Calculated properties

PBE predicts that tetragonal BaO₂ (I4/mmm, tetragonal) has a volume per atom of 17.2 Å^3/atom. In experiments on BaO2 (I4/mmm), the volume is 16.52 Å³/atom (diffraction).
PBEsol predicts that Hf₃SnO₈ (P4̄m2, tetragonal) (at 6 GPa) has a volume per atom of 10.7 Å^3/atom.
r²SCAN gives MoReS₄ (Pm, monoclinic) (-1% uniaxial strain along [100]) a DOS near EF (about ±0.2 eV) of 0.494 states/eV per atom.
PET-OMat-S (machine-learned potential) gives a sheet of GeSb2STe3 (-1.5% uniaxial strain in its plane, at right angles to a shortest lattice vector) a ΔE vs. the undeformed cell of 0.730 meV/atom and a uniaxial stress (tension positive) of -0.689 N/m.
PBE gives Cd₂OTe (P3m1, trigonal) (at 4 GPa) a dilatation ΔV/V of -7.282 %.
PBEsol gives K2CaC2O6 (R-3m) a cell parameter a of 5.365 Å, a cell length c of 18.01 Å, a density of 2.644 g cm⁻³ and a mean NN distance of 1.661 Å. When K2CaC2O6 (R-3m) is measured, a = 5.387, c = 18.16 Å (diffraction) and the density is 2.61 g/cm³ (buetschliite).
MACE-MPA-0 (machine-learned potential) predicts that LuIn₂GaO₆ (P6̄m2, hexagonal) has a ΔEf of -2.25 eV/atom.
r²SCAN gives WTiSe₂Te₂ (P6̄m2, hexagonal) a DOS near EF (about ±0.2 eV) of 0.339 states/eV per atom.
PBE gives Ca₂Zr₂Ni₃O₈ (I4/mmm, tetragonal) a calculated energy band gap of 0.00 eV.
PBE+D3(BJ) gives Al₂AsSbO₈ (P222, orthorhombic) a volume per atom of 15.2 Å^3/atom.
PET-OMat-S (machine-learned potential) predicts that corundum-type Mg4Ta2O9 (P-3c1) (+1.5% biaxial strain in the (11-20) plane) has a volume per atom of 11.3 Å^3/atom. Experiment gives unstrained Mg4Ta2O9 (P-3c1) a volume of 10.82 Å³/atom (diffraction).
PBEsol predicts that SrHfZn₄Sb₄ (P2/m, monoclinic) has a density of 7.294 g cm⁻³, a mean NN distance of 2.764 Å, a cell parameter a of 6.774 Å, a unit-cell edge length b of 4.772 Å, a cell length c of 7.149 Å and an angle β between the conventional lattice vectors a and c of 91.73 degrees.
PBE gives monoclinic Ba₂BiTaO₆ a ΔEf of -2.51 eV/atom.
PBE gives Pb₂TiMnO₆ (P4/mmm, tetragonal) a net magnetization of 0.30 μB/atom.
HSE06@PBE gives Sn₃GeO₈ (P2, monoclinic) (-1% uniaxial strain along [010]) a calculated energy band gap of 3.05 eV.
PET-OMAD-S (machine-learned potential) gives VSi2 (I4/mmm) a volume per atom of 12.5 Å^3/atom. When VSi2 (P6422) is measured, the volume is 12.82 Å³/atom (diffraction).